formula	symmetry	case	method	remark	result	experimental value
AlB7N8	P3m1, No. 156	(0001) biaxial strain, ε = +1%	PET-OMat-S (machine-learned potential)	-	volume 6.6 Å³ per atom	-
Cd3Hg2Se5	R3m, No. 160	(10-10) biaxial strain, ε = +1%	DFT-r2SCAN	-	energy relative to the unstrained cell 1.220 meV/atom; mean in-plane stress, positive in tension 0.669 GPa	-
ScHfNbO6	P-31c, No. 163	-	DFT-HSE06	-	calculated band gap 4.69 eV	-
Co4Ni2Al3In3	I4/mmm, No. 139	-	DFT-HSE06	doubtful	energy of formation -0.23 eV per atom	-
SnWS4	Cm	-	rVV10	without LO-TO splitting	top optical phonon 371 cm⁻¹	-
Ga2Al2As3Sb	C2, No. 5	(001)-plane biaxial strain: -3%, cell clamped out of plane	DFT-HSE06	-	mean distance to the nearest neighbour 2.433 Å; shortest distance from Sb to its first shell of neighbours 2.560 Å; longest distance from Sb to its first shell of neighbours 2.587 Å	-
lanthanum(III) selenide	C2/m, No. 12	-	DFT-PBEsol	-	shear modulus (Hill average) 19.26 GPa; Young's modulus (Hill average) 48.96 GPa; Poisson's ratio (Hill average) 0.271; longitudinal speed of sound in a polycrystal 3.472 km/s; transverse speed of sound in a polycrystal 1.945 km/s	-
Mg2Pb2Se3Te	Cm, No. 8	-	DFT-r2SCAN	-	lowest optical phonon at the zone centre (negative if imaginary) 21.01 cm⁻¹; mean electronic relative permittivity 10.69; long-wavelength refractive index (mean over directions) 3.270	-
MgMoN2	P6_3/mmc, No. 194	(10-10) biaxial strain, ε = +1.5%	rev-vdW-DF2	-	energy relative to the unstrained cell 7.319 meV/atom; mean in-plane stress, positive in tension 8.059 GPa	-
HgZn2Te3	P3m1, No. 156	-	PET-OMAD-S (machine-learned potential)	-	bulk modulus 46 GPa	-
Li3NbSeTe3	R3m, No. 160	-	PBEsol+DMFT	-	calculated band gap 0.44 eV	-
AuSbSe2	R-3m, No. 166	-	N12	-	volume 30.3 Å³ per atom	-
HfSi3C4	Amm2	-	LC-ωPBE	-	calculated smallest direct gap 7.360 eV	-
TaCuGaAl	Pmmm	-	N12	-	bulk modulus 157 GPa	-
Ag3PS4	I-42m	-	SevenNet-0 (machine-learned potential)	-	volume 22.3 Å³ per atom	Ag3PS4 (Pmn21): volume 21.32 Å³/atom (diffraction)
NbRh2	Cmcm, No. 63	-	DFT-r2SCAN	-	lowest optical phonon at the zone centre (negative if imaginary) 78.54 cm⁻¹	-
K2PbSe2O8	R-3m, No. 166	-	DFT-HSE06	-	highest zone-centre vibration of the computed cell 932.1 cm⁻¹	-
Ag2TeI4	I4/m, No. 87	(100) biaxial strain, ε = +0.8%	DFT-PBEsol	-	energy relative to the unstrained cell 0.387 meV/atom; mean in-plane stress, positive in tension 0.221 GPa	-
Hf2NiAg	Fm-3m	-	DFT-r2SCAN	-	energy of formation -0.05 eV per atom	-
AgCdSbO4	I-4	-	DFT-r2SCAN	without LO-TO splitting	top optical phonon 720 cm⁻¹	-
Hf3ZrNb2N6	P-6m2, No. 187	-	DFT-PBEsol	-	lowest optical phonon at the zone centre (negative if imaginary) 68.70 cm⁻¹; resistivity from phonons at 300 K (in the basal plane) 63.21 μΩ cm; resistivity from phonons at 300 K (along c) 21.07 μΩ cm; electron-phonon coupling constant λ 0.443; electrons' mean free path at 300 K 4.235 nm	-
IrPtSn4	P4/mmm, No. 123	-	DFT-PBEsol	doubtful	energy of mixing from PtSn2 and IrSn2 in the Fm-3m structure -27.64 meV/atom	-
Ti2SSeTe2	Pm	-	r²SCAN+rVV10	-	density of states within about 0.2 eV of the Fermi level 0.321 states/eV per atom	-
GaAlN2	Pmn2_1, No. 31	(001) biaxial strain, ε = -1.5%	PET-OMat-S (machine-learned potential)	-	volume 10.9 Å³ per atom	-
ScMgLa2	Pmm2, No. 25	-	r²SCAN+SOC	-	density of states within about 0.2 eV of the Fermi level 1.344 states/eV per atom; mean Fermi velocity 2.367 10⁵ m/s	-
Zn3ZrTi2N6	P31m, No. 157	-	DFT-PBEsol	-	energy of formation -0.95 eV per atom	-
HfPdZn4	P6/mmm, No. 191	-	DFT-PBEsol	-	lowest optical phonon at the zone centre (negative if imaginary) 66.86 cm⁻¹; resistivity from phonons at 300 K (in the basal plane) 19.41 μΩ cm; resistivity from phonons at 300 K (along c) 13.78 μΩ cm; electron-phonon coupling constant λ 0.295; electrons' mean free path at 300 K 10.10 nm	-
Ga2SbS4	I4/m	+0.8% biaxial strain in the (001) plane	DFT-PBEsol	-	lowest optical phonon at the zone centre (negative if imaginary) -32.40 cm⁻¹	-
stannane	C2/c, No. 15	at 3 GPa	DFT (LDA)	doubtful: it relaxed to a cell whose proportions differ from the given one's by over 8%	volume 10.2 Å³ per atom	-
TiWSe2Te2	P3m1	-	rVV10	without LO-TO splitting	top optical phonon 300 cm⁻¹	-
K2MgC2O6	R-3m, No. 166	-	GW (G0W0@PBEsol)	-	calculated smallest direct gap 7.354 eV	-
YAgNiGe2	I-4m2	-	PET-OMat-S (machine-learned potential)	without LO-TO splitting	top optical phonon 258 cm⁻¹	-